Simulation summary

Calculations on Ag2MgSiO4 [I-4] (at 8 GPa) with DD-RSH-CAM yield a computed smallest direct gap of 4.314 eV.

With HSE12s, we obtain for ordered Si<sub>0.5</sub>Sn<sub>0.5</sub> [P4<sub>1</sub>22] ([100]–[001] shear strain: +1.8%) a computed smallest direct gap of 0.361 eV.

With PBEsol, we obtain for Ba<sub>2</sub>SeH<sub>2</sub> [I4/mmm] (uniaxial strain ∥ [100]: +0.8%) a computed smallest direct gap of 2.028 eV.

With GW (G₀W₀@HSE06), we obtain for ZrAs<sub>2</sub>O<sub>6</sub>F<sub>2</sub> [P-3m1] (uniaxial strain ∥ [0001]: -1.2%) a computed smallest direct gap of 7.393 eV.

With HSE06+D3(BJ), we obtain for C5H5NO3 [Pnma] a computed smallest direct gap of 5.128 eV.

Calculations on C10H6Se2 [P-1] (+2% biaxial strain in the (001) plane, other dimensions held) with optPBE-vdW yield a computed smallest direct gap of 2.457 eV.

Calculations on Ag<sub>2</sub>CdGeO<sub>3</sub>Se [Cm] with HSE06 yield a computed smallest direct gap of 0.843 eV.

Calculations on SrCa<sub>2</sub>WN<sub>4</sub> [Pmn2<sub>1</sub>] with TASK yield a computed smallest direct gap of 3.956 eV.

With v2-sregTM, we obtain for InGaS3 [Cmc21] a computed smallest direct gap of 2.349 eV. As measured, InGaS3 (P61) has a band gap of 2.73 eV (imaging spectroscopic ellipsometry).

Calculations on KIrS2 [P-3m1] with HISS yield a computed smallest direct gap of 3.199 eV, a hole mass (harmonic mean over directions) of 0.949 m_e, a shear modulus (Hill average) of 47.07 GPa, a Young's modulus (Hill average) of 118.8 GPa, an elastic constant C11 of 184.8 GPa and an elastic constant C12 of 60.55 GPa.

With HSE06, we obtain for Sb<sub>4</sub>Ta<sub>2</sub>O<sub>11</sub> [P-1] ((001) in-plane biaxial strain of +3%) a computed smallest direct gap of 3.877 eV.

Calculations on AlSiO<sub>3</sub> [P-31m] ((0001) in-plane biaxial strain of +1%) with QSGW yield a computed smallest direct gap of 9.308 eV.